DFT results

1. Ti3Pt (space group Pm-3n): HSE03 calculated E_g 0.00 eV; vs lab value: band gap = 0 eV (a metal, no gap)
2. Lu2Si2O7 (space group C2/m), Ta substituting for Lu, 1 in 6: BLYP (remark: doubtful: it includes the strain energy of another functional's geometry) ΔE_sub 5.60 eV
3. AlFe2Si (space group P4/mmm): MACE-MPA-0 (machine-learned potential) C44 149.2 GPa, Poisson's ratio (Voigt–Reuss–Hill average) 0.260, polycrystalline longitudinal elastic wave velocity v_l 7.901 km s⁻¹, v_t (polycrystal) 4.502 km s⁻¹, Debye temperature Θ_D from the average sound velocity 672.9 K
4. LiMnO2 (space group Fddd), Zn_Li center, 1 out of 8: DFT (PBEsol) net spin magnetic moment per cell 0.993 Bohr magnetons, highest spin moment of any atom 3.556 Bohr magnetons